Simulation summary

Ti2Si2O7 (C2/m), (110) surface by r2SCAN -> specific surface energy 0.75 J/m2
2H β-gallium selenide by HSE06 -> theoretical smallest direct band-gap energy Eg,dir 1.88 eV [measured: smallest direct gap 1.97 eV (powder, diffuse reflectance)]
K2TaNbO6 (P4mm, No. 99) by r2SCAN -> electronic part of the relative permittivity at the r²SCAN level 4.88
LiIn2Al2As3Te2 (I-4m2) by HSE06 -> theoretical electronic band gap 1.73 eV
Nb3Al2C2 (P-6m2) by r2SCAN -> ρ_calc 5.78 g/cm³, energy relative to the most stable decomposition products 168 meV atom⁻¹, crystal binding energy relative to isolated atoms 6.40 eV atom⁻¹, DOS at EF 0.41 per eV per atom
LiCo2Ni2 (P-3m1) by r2SCAN (remark: the magnetic order is undecided) -> magnetic moment 0.93 μ_B/atom
Sr4CuTa3O12 (P21/c) by r2SCAN -> formation energy from the elements -3.03 eV atom⁻¹
Ag15InGaP15N32 (I-4) by r2SCANh -> theoretical electronic band gap 2.71 eV
FeNi3 (I4/mmm, No. 139), element: Fe by r2SCAN -> range of ⁵⁷Fe Mössbauer isomer shifts across sites 0.00 mm/s, line separation of the ⁵⁷Fe quadrupole doublet 0.18 mm/s
Cs4Ti3Cl10 (Cmce, No. 64) by r2SCAN+U -> ρ_calc 3.24 g/cm³, energy relative to the most stable decomposition products 17 meV atom⁻¹
Li3BiO3 (R-3, No. 148) by r2SCAN+rVV10 -> cell volume per atom 13.0 Å^3/atom [measured: Li3BiO3 (P-1): volume 12.51 Å³/atom (diffraction)]
Tl3NbS4 (Pnma), (021) surface by r2SCAN+rVV10 -> specific surface energy 0.27 J/m2